Computed values

As measured, Mg0.25Zn0.75O (alloy, P63mc) has a band gap of 3.83 eV (film, optical absorption). Within r2SCAN0, ordered Mg0.25Zn0.75O (space group P-4m2) is found to have a calculated band gap of 3.97 eV.
Within MGGAC, ordered Sn0.1Ge0.3Si0.6 (space group I-4m2) is found to have a mean electron effective mass of 0.28 electron masses.
Y2InGaSe (yttrium indium gallium selenide) (space group Cm) was studied in HISS, where its density of states within about 0.4 eV of the Fermi level equals 0.167 states/eV per atom and its energy of mixing from Y2Ga2Se and Y2In2Se in the R-3m structure equals 12.87 meV/atom.
Within GGA-PBEsol, SrB2Te4 (space group Cccm) (remark: without LO-TO splitting) is found to have a highest zone-center phonon frequency of 640 cm⁻¹.